DFT results

Task: estimate the HSE06@PBE result for the (11-20) surface of Al2O3 (R3m) (9.0 Å film).
Answer: theoretical VBM–CBM gap 5.11 eV
Experiment gives bulk Al2O3 (phase not stated) a band gap of 9.2 eV.

Task: estimate the HSE06+D3(BJ) result for the (11-20) HgCd2S2Se surface (P3m1, trigonal) (d_slab = 6.3 Å).
Answer: theoretical VBM–CBM gap 2.27 eV

Task: estimate the GGA-PBEsol result for ordered K0.5Na0.5H (P4/mmm, tetragonal).
Answer: theoretical VBM–CBM gap 2.30 eV

Q: What does PBEsol0 give for Hf2ZrGeSi2N8 (C2, monoclinic)?
A: The theoretical VBM–CBM gap is 3.50 eV.

Task: estimate the GLLB-SC result for the (11-20) InAl2As3 surface (P3m1, trigonal) (d_slab = 6.2 Å).
Answer: theoretical VBM–CBM gap 1.07 eV

Q: What does GGA-PBEsol give for a (100) slab of HfO2 (hafnium dioxide) (slab thickness of about 8 Å)?
A: The theoretical VBM–CBM gap is 4.04 eV.

Task: estimate the PBE0@PBE result for InGa2AlO6 (R3).
Answer: theoretical VBM–CBM gap 5.08 eV

Task: estimate the RPBE result for the (100) FeCo2Ni2 surface (C2/m, monoclinic) (d_slab = 14.2 Å).
Answer: theoretical VBM–CBM gap 0.00 eV

Q: What does PBE0 give for YSc3O6 (R3, rhombohedral)?
A: The theoretical VBM–CBM gap is 7.04 eV.

Q: What does RPBE give for the (100) TiTaGeSi3 surface (C2, monoclinic) (d_slab = 6.4 Å)?
A: The theoretical VBM–CBM gap is 0.00 eV.

Task: estimate the HSE result for MgZnCdO3 (Cm, monoclinic).
Answer: theoretical VBM–CBM gap 2.15 eV

Q: What does AM05 give for a (100)-oriented surface of LuNi2B2C (lutetium nickel borocarbide) (I4/mmm, tetragonal) (d_slab = 5.1 Å)?
A: The theoretical VBM–CBM gap is 0.00 eV.
As measured, bulk LuNi2B2C (I4/mmm) has a band gap of 0 eV (a metal, no gap).

Task: estimate the r²SCAN result for the (110) chalcopyrite zinc tin diarsenide surface (d_slab = 8.3 Å).
Answer: theoretical VBM–CBM gap 0.69 eV
Measurements on bulk ZnSnAs2 (I-42d) find a band gap of 0.7 eV.

Q: What does HSE06@PBE give for the (0001) surface of A-type Lu2O3 (P-3m1) (17.2 Å film) (remark: doubtful: the step to a band edge, which was taken from another method's bands, may not hold here)?
A: The theoretical VBM–CBM gap is 5.62 eV.
Experimentally, bulk Lu2O3 (Ia-3) has a band gap of 5.5 eV (optical edge).

Q: What does PBE+D4 give for InAlO3 (R32, rhombohedral)?
A: The theoretical VBM–CBM gap is 2.28 eV.

Task: estimate the GGA-PBEsol result for the (110) surface of CoCu2Ti (P4mm) (6.4 Å film).
Answer: theoretical VBM–CBM gap 0.00 eV

Task: estimate the HSE06@PBE result for BaSrPb2S4O16 (Pm, monoclinic).
Answer: theoretical VBM–CBM gap 5.82 eV

Task: estimate the LAK result for WMo2S3Se3 (Cm, monoclinic).
Answer: theoretical VBM–CBM gap 1.12 eV

Task: estimate the PBE0@PBE result for a 2D sheet of CdI2-type hafnium disulphide (2-layer-thick film).
Answer: theoretical VBM–CBM gap 2.82 eV
Experimentally, bulk HfS2 (P-3m1) has a band gap of 1.9 eV.

Q: What does GGA-PBEsol give for the (100) Mg2SnSiN4 surface (I-4, tetragonal) (d_slab = 9.4 Å) (remark: doubtful: the gap is so narrow that the bands may be crossed or inverted)?
A: The theoretical VBM–CBM gap is 0.14 eV.

Task: estimate the PBE0 result for AlGaV2Se8 (C2, monoclinic).
Answer: theoretical VBM–CBM gap 1.59 eV

Q: What does r²SCAN0 give for Sr4TeS3 (Pm-3m)?
A: The theoretical VBM–CBM gap is 3.98 eV.

Q: What does HSE give for caesium silver indium chloride double perovskite?
A: The theoretical VBM–CBM gap is 2.27 eV.

Q: What does GGA-PBE give for the (100) PdNi surface (C2/m, monoclinic) (d_slab = 17.4 Å)?
A: The theoretical VBM–CBM gap is 0.00 eV.

Task: estimate the GGA-PBE result for the (110) tetragonal silicon(IV) sulfide surface (d_slab = 14.0 Å).
Answer: theoretical VBM–CBM gap 2.48 eV

Task: estimate the GGA-PBEsol result for a (010) slab of CaF2 (calcium difluoride) (approx. thickness 7 Å, H instead of the outermost F).
Answer: theoretical VBM–CBM gap 4.64 eV

Q: What does DFT-LDA give for a 2D sheet of FeCoTe2 (P-4m2, tetragonal) (3-layer-thick film) (remark: doubtful)?
A: The theoretical VBM–CBM gap is 0.00 eV.

Task: estimate the PBE+D3(BJ) result for Ga4Te2SeS (Pm).
Answer: theoretical VBM–CBM gap 0.49 eV

Task: estimate the DFT-LDA result for the (110) Na2CdPb surface (F-43m, cubic) (d_slab = 8.0 Å).
Answer: theoretical VBM–CBM gap 0.00 eV

Q: What does GGA-PBEsol give for CSi4 (C2/m, monoclinic)?
A: The theoretical VBM–CBM gap is 0.00 eV.
Experiment gives Si0.8C0.2 (alloy, amorphous) a band gap of 2.0 eV (film, plasma-deposited from SiH4 and C2H4).

Task: estimate the r²SCAN result for a (100)-oriented surface of BiPO4 (bismuth(III) phosphate) (Cmcm, orthorhombic) (d_slab = 10.5 Å).
Answer: theoretical VBM–CBM gap 3.69 eV
When bulk BiPO4 (phase not stated) is measured, the band gap is 3.7 eV.

Q: What does HSE give for the (10-11) rhombohedral aluminium carbide surface (d_slab = 14.4 Å)?
A: The theoretical VBM–CBM gap is 2.26 eV.
In the lab, bulk Al4C3 (R-3m) shows a band gap of 3.0 eV (approximate value).